First-principles data

Task: estimate the PBEsol result for ilmenite CdSnO3 (space group R-3) (+4.5% biaxial strain in the (11-20) plane).
Answer: volume 13.7 Å³/atom

Task: estimate the PBEsol result for Ca₃Ag₃SbPAs (space group #174).
Answer: volume 21.2 Å³/atom

Task: estimate the PBE result for zinc metatitanate (space group #33) (-1.5% (001) biaxial strain).
Answer: volume 10.3 Å³/atom

Task: estimate the PBE result for HZO (space group #31) (at 2 gigapascals).
Answer: volume 12.8 Å³/atom

Q: What does TPSS give for BaPbSn₂O₆ (space group #25) (at 16 gigapascals)?
A: The volume is 12.9 Å³/atom.

Task: estimate the PBE result for rock-salt hafnium monocarbide.
Answer: volume 12.5 Å³/atom

Task: estimate the PET-OMAD-S (machine-learned potential) result for In₅Cl₉ (space group #167) (+1.2% (0001) biaxial strain).
Answer: volume 27.5 Å³/atom
In experiments on unstrained In5Cl9 (R-3c), the volume is 28.01 Å³/atom (diffraction).

Q: What does PBEsol give for GaSn3 (space group Fm-3m) (at 6 GPa)?
A: The volume is 22.5 Å³/atom.

Q: What does PET-OMAD-S (machine-learned potential) give for Si₂GeO₆ (space group #21) (at 20 gigapascals)?
A: The volume is 9.8 Å³/atom.

Q: What does PBE give for KBiHf2O6 (space group Amm2) (+3% biaxial strain in the (001) plane)?
A: The volume is 14.9 Å³/atom.

Q: What does MACE-MPA-0 (machine-learned potential) give for TaNbN₂ (space group #40)?
A: The volume is 10.9 Å³/atom.

Q: What does PBEsol+D3(BJ) give for stannite Cu2CdSnSe4 (space group I-42m)?
A: The volume is 23.3 Å³/atom.
Measurements on it find a volume of 24.26 Å³/atom (diffraction).

Task: estimate the PBEsol result for CdZn₄S₄Se (space group #160) (uniaxially strained by -1.2% along [11-20]).
Answer: volume 20.8 Å³/atom

Task: estimate the r²SCAN result for selenospinel CuRh₂Se₄ (at 20 gigapascals).
Answer: volume 17.0 Å³/atom

Q: What does PET-MAD-S 1.6 (machine-learned potential) give for HfZr₂Ta₃N₆ (space group #25) (-1% (010) biaxial strain)?
A: The volume is 11.2 Å³/atom.

Task: estimate the r²SCAN result for B2 MgAg.
Answer: volume 17.9 Å³/atom
Experimentally, it has a volume of 17.64 Å³/atom (diffraction).